Computed values

GGA-PBE gives the (101) surface of Zr4CuHg in P4/mmm (6.2 Å film) a vacuum work function of 3.41 eV.

GGA-PBEsol gives scheelite-type CrYO4 a mean atomic volume of 11.5 Å^3/atom. Measurements on CrYO4 (I41/amd) find a volume of 13.17 Å³/atom (diffraction).